compound, symmetry, system, measured, theory, remark, calculated minimum direct band gap [eV]
SrTiO3, R3m, -, "SrTiO3 (cubic perovskite, Pm-3m): smallest direct gap 3.75 eV", HSEsol, -, 3.761
RbNa5S6, Amm2, +1.5% biaxial strain in the (010) plane, -, WC, -, 1.518
B6As5N, P31m, -, -, GFN1-xTB (tight binding), -, 2.061
HfSnO4, P-4m2, -, -, PBE, -, 1.909
BaLi2SnSe4, I-42m, -, band gap 2.18 eV (tetragonal), HSE06@PBE, -, 2.488
SnSSe, -, "2D form, -1.2% uniaxial strain along a shortest lattice vector", -, PBEsol+SOC, -, 1.360
cubic BAs, F-43m, -, "smallest direct gap 4.12 eV (zinc blende, 300 K, spectroscopic ellipsometry)", GW (G₀W₀@PBE), -, 4.106
Zr2TiGeO8, Cm, "+3% biaxial strain in the (100) plane, other dimensions held", -, PBE0, -, 5.683
alpha-GeTe, R3m, -, -, PBEsol, -, 0.559
GaAlPSb, Pmm2, on the lattice of GaAlAsSb, -, HSE06, "doubtful: the step to a band edge, which was taken from another method's bands, may not hold here", 0.851
AgCu7O4, R-3m, -4.5% uniaxial strain along [1-100], -, PBE, -, 0.311
Ca3BN3, P4/mmm, +1.5% uniaxial strain along [100], -, HSE06@PBE, -, 1.564
AlB3N4, Imm2, at 4.5 GPa, -, GFN1-xTB (tight binding), -, 1.839
kesterite Ag2ZnSiSe4, -, -1% uniaxial strain along [100], -, PBE, -, 0.769
WMoTe4, Pmmn, -1.5% uniaxial strain along [001], -, PBE, -, 0.826
TaNbO5, Pmc21, "+1.5% uniaxial strain along [010], other dimensions held", -, HSE06@PBE, -, 4.563
MgPb4Se3Te2, Cm, +0.75% shear strain between [100] and [010], -, HSE06@PBE, -, 1.312
MgScTe2I, I-4m2, -, -, HSE06, -, 1.652
SnS2, Fd-3m, -, SnS2 (P-3m1): smallest direct gap 2.88 eV (optical measurement), r2SCAN, -, 1.561
RbF, F-43m, -, "RbF (rocksalt, Fm-3m): band gap 10.5 eV (80 K, direct, Γ15(3/2)-Γ1 interband threshold, optical absorption)", PBE0, -, 7.561
Sc2BiAlO6, R3, -, -, PBEsol0, -, 4.364
Mo2Se3S, -, 2D form, -, GFN1-xTB (tight binding), -, 1.340
thortveitite-type In2Si2O7, -, "+3% biaxial strain in the (100) plane, other dimensions held", -, HSE06@PBE, -, 4.410
KCsClI, P4/mmm, -, -, WC, -, 4.222
ε-FeSi, P213, -, "smallest direct gap 0.07 eV (cubic FeSi (B20), single crystal, 7 K, spectroscopic ellipsometry)", PBEsol, doubtful: the gap is so narrow that the bands may be crossed or inverted, 0.163
rocksalt KF, -, +3.6% biaxial strain in the (111) plane, "unstrained KF (rock-salt, Fm-3m): band gap 11.0 eV (approximate)", GW (G₀W₀@PBEsol), -, 9.291
alpha-CdIn2Se4, -, "+1% biaxial strain in the (001) plane, other dimensions held", "unstrained CdIn2Se4 (pseudocubic, P-42m): smallest direct gap 1.72 eV (300 K, optical)", LDA, -, 0.712
cubic PbTiO3, -, -, -, LDA (VWN), -, 1.605
CuGaSSe, Cc, at 2 GPa, "CuGaSSe (I-42d) at ambient pressure: optical gap 1.92 eV (temperature not clearly stated, probably 77 K, absorption)", PBEsol, -, 0.606
AlTaO4, Cmmm, -, -, r2SCAN, -, 2.416
zincblende GaSb, F-43m, -, band gap 0.67 eV, HSE06, -, 0.789
Sc2PbHfO6, Pmn21, -, -, HSE06, -, 4.436